First-principles data

| formula | space group | case | measured | functional | remark | result |
|---|---|---|---|---|---|---|
| rhombohedral Y3PdCu | R3 | - | - | DFT (r2SCAN) | the magnetic order is undecided | largest atom-resolved magnetic moment 0.04 μ_B; spontaneous magnetization 0.03 T; modulus of the electron spin polarization P(EF) 2 % |
| monoclinic cobalt metagermanate | - | - | volume = 11.11 Å³/atom (diffraction) | r2SCAN+U | - | V/N 11.1 Å^3/atom |
| monoclinic Li2CO3·H2O | C2/c | (0 0 1) face | - | r2SCAN+rVV10 | - | ionization energy (IE) calculated with a semilocal XC functional 6.20 eV; semilocal EA 0.79 eV |
| cubic Zr6In2C | Fm-3m | (1 1 2) face | - | DFT (r2SCAN) | - | γ_surf 1.77 J/m^2 |
| orthorhombic FeNi2 | Cmcm | - | - | DFT (r2SCAN) | - | bulk modulus K 204 GPa |
| triclinic CdMn12Al7Si11O44(AsO4) | P1 | neutral Va(O) defect | - | r2SCAN+U | - | net moment change per monovacancy (ΔM_vac) 0.00 μ_B |
| monoclinic LaAl3O6 | C2/c | - | - | r2SCAN+rVV10 | - | V/N 12.9 Å^3/atom |
| orthorhombic LaNi2Ir3 | Amm2 | - | - | DFT (r2SCAN) | - | V/N 16.2 Å^3/atom |
| trigonal Zr4Pt2C3 | P-3m1 | (0001) face | - | DFT (r2SCAN) | - | workfunction 4.35 eV |
| Na5Cu3Ti4O12 | C2/m | - | - | DFT (r2SCAN) | - | total magnetic moment per atom 0.00 μB/atom |
| delafossite LaCuO2 | - | - | volume = 18.10 Å³/atom (diffraction) | hybrid DFT (HSE06) | - | V/N 18.1 Å^3/atom |
| cubic ThCu5 | F-43m | - | - | DFT (r2SCAN) | - | V/N 15.0 Å^3/atom |
| rhombohedral V2Pd2N | R-3m | - | - | DFT (r2SCAN) | - | largest atom-resolved magnetic moment 0.60 μ_B; spontaneous magnetization 0.00 T; modulus of the electron spin polarization P(EF) 0.00 %; magnetic energy difference ΔE = E_other − EFM (lowest-energy other order) -5 meV per magnetic atom |
| rhombohedral KSc(CO3)2 | R-3c | (0001) face | - | DFT (r2SCAN) | - | valence band maximum below the vacuum level 4.77 eV |
| KSc4As3Te2 | P63/mmc | - | - | DFT (r2SCAN) | - | total magnetic moment per atom 0.00 μB/atom |
| triclinic LiNd3CuHf(SO4)4(TeO3)4 | P1 | - | - | r2SCAN+U | - | ΔEf -2.12 eV/atom |